DFT results

RuPdSi2 in P4/mmm
functional: PBEsol
ρ(300 K): 26.2 micro-ohm cm

Mg2SiGeAs4 in I-4
functional: MACE-MPA-0 (machine-learned potential)
Hill shear modulus: 22.13 GPa
Hill-averaged Young's modulus: 59.22 GPa
elastic stiffness coefficient c11: 93.42 GPa
elastic stiffness coefficient c12: 57.37 GPa
elastic stiffness coefficient c13: 52.55 GPa
elastic stiffness coefficient c33: 59.88 GPa

TiAu₂Ga in P6₃/mmc, No. 194
functional: SevenNet-l3i5 (machine-learned potential)
elastic stiffness coefficient c44: 13.14 GPa
ν (Hill average): 0.426
longitudinal wave speed cL in a polycrystal: 3.607 km s⁻¹
transverse sound velocity vt of the polycrystalline aggregate: 1.296 km s⁻¹
Debye characteristic temperature from elastic data: 167.4 K

orthorhombic WSnO₄, +0.5% biaxial strain in the (001) plane
functional: HSE06
cell volume per atom: 14.0 Å³ per atom
measured: unstrained WSnO4 (Pnna): volume = 13.65 Å³/atom (diffraction)